Simulation summary

compound; space group; case; experiment; functional; volume [Å³/atom]
GaAlP2; P3m1; -; -; PBEsol; 20.3
CsO; Immm; -; volume 26.11 Å³/atom (diffraction); r2SCAN; 26.4
zinc-blende InP; F-43m; -0.5% uniaxial strain along [111]; unstrained InP (F-43m): volume 25.27 Å³/atom (diffraction); LDA; 25.0
orthorhombic ZrNi2Si2 (zirconium nickel silicide); Fmmm; -; ZrNi2Si2 (I4/mmm): volume 13.61 Å³/atom (diffraction); PET-OMAD-S (machine-learned potential); 13.4